BaMgAg₂V₂O₈ [P3̄]
functional: r2SCAN
remark: without LO-TO splitting
top zone-centre optical mode: 877 1/cm

alpha-SnS [Pnma], -3.6% biaxial strain in the (010) plane
functional: r2SCAN
longest S–neighbour distance in the first coordination sphere: 2.655 angstrom
relative change in the (010) interplanar spacing: 2.178 %

CaAgZnSi₂ [I4̄m2], +1.5% biaxial strain in the (001) plane
functional: OFR2
mean atomic volume: 18.4 Å³/atom

CsKHgF6 [P3m1], on the lattice of CsRbHgF6
functional: PBEsol
computed band gap Eg: 0.00 eV

NiPtCuAl [Pmmm], on the lattice of AgPtCuAl
functional: AM05
density of states within about 0.2 eV of the Fermi energy: 0.294 states/eV per atom
Fermi-surface average of vF: 4.161 10⁵ m/s
highest spin moment of any atom: 0.000 μ_B

stannous oxide [Pca2₁]
functional: r2SCAN+rVV10
mean atomic volume: 19.0 Å³/atom
experimental value: SnO (P4/nmm): volume = 17.46 Å³/atom (diffraction)

YSc₂InN₄ [I4̄m2], -0.8% biaxial strain in the (001) plane
functional: optB88-vdW
computed minimum direct band gap: 0.765 eV

osmium(VIII) oxide [I4̄2m]
functional: rVV10
remark: without LO-TO splitting
top zone-centre optical mode: 965 1/cm

BaLaIn₄ [P6/mmm]
functional: HSE06
remark: doubtful: it relaxed to a cell whose proportions differ from the given one's by over 8%
heat of formation: -0.56 eV per atom

GaBAs₂ [P3m1], +2.4% biaxial strain in the (0001) plane
functional: PBEsol
lowest Γ-point phonon frequency excluding acoustic modes (imaginary reported as negative): 76.29 1/cm

germanium diselenide [R3̄m]
functional: rVV10
mean atomic volume: 23.4 Å³/atom

Sc₄Al₃N₇ [R3̄m]
functional: PET-OMat-S (machine-learned potential)
mean atomic volume: 10.2 Å³/atom

CaAg3Ga2 [Cmmm], -1% biaxial strain in the (001) plane
functional: HISS
density of states within about 0.2 eV of the Fermi energy: 0.244 states/eV per atom
energy difference ΔE with respect to the unstrained lattice: 1.638 meV atom⁻¹
mean in-plane stress (negative in compression): -1.445 GPa

PdNi₂Ge₄ [R3̄m], +4.5% biaxial strain in the (0001) plane, other dimensions held
functional: PET-OMat-S (machine-learned potential)
remark: without LO-TO splitting
top zone-centre optical mode: 218 1/cm

SiSSe [Ima2], +2% biaxial strain in the (010) plane
functional: HSE06+D3
computed band gap Eg: 3.52 eV

TiNbCN [R-3m]
functional: PBEsol
remark: without LO-TO splitting
top zone-centre optical mode: 684 1/cm